Simulation summary

We ran PET-MAD-S 1.6 (machine-learned potential) on PdPtB (Cm) and found that its B0 is 181 GPa.
We ran DFT-r2SCAN on α-B and found that its average volume per atom is 7.2 Å^3/atom. In experiments on it, the volume is 7.32 Å³/atom (diffraction).
We ran DFT-r2SCAN on La₃TiAl₂O₉ (P3̄m1) (-1.5% (112̄0) biaxial strain) and found that its D(E) averaged from about 0.4 eV below to about 0.4 eV above EF is 0.148 states/eV per atom, its spin polarization near EF is 76.00 %, its maximum local spin moment is 0.707 μB, its strain-induced change in total energy is 0.927 meV/atom and its avg. in-plane stress (+ = tension) is -5.528 GPa.
We ran HSE06+BSE on CuBC₄N₄ (P4̄3m) and found that its binding energy of the lowest Q = 0 exciton is 1.621 eV, its lowest dipole-allowed exciton energy is 3.367 eV and its refractive index n at 589 nm with electron-hole interaction is 1.925.
We ran DFT-PBEsol on Co2NiO3 (P-3m1) (remark: not the ground state) and found that its D(E) averaged from about 0.2 eV below to about 0.2 eV above EF is 1.290 states/eV per atom, its spin polarization near EF is -49.54 % and its maximum local spin moment is 2.201 μB.
We ran DFT-PBEsol on ErMoN₂ (R3̄m) (remark: not the ground state) and found that its total magnetic moment per atom is 0.63 μ_B/atom.
When In2Ge2O7 (Fd-3m) (+1.5% biaxial strain in the (111) plane, other dimensions held) is calculated with PBE0, the theoretical direct band gap is 3.594 eV. When unstrained In2Ge2O7 (C2/m) is measured, the band gap is 4.43 eV.
When Pb2HfTiO6 (Fm-3m) is calculated with MACE-MPA-0+D3(BJ) (machine-learned potential), the average volume per atom is 13.2 Å^3/atom.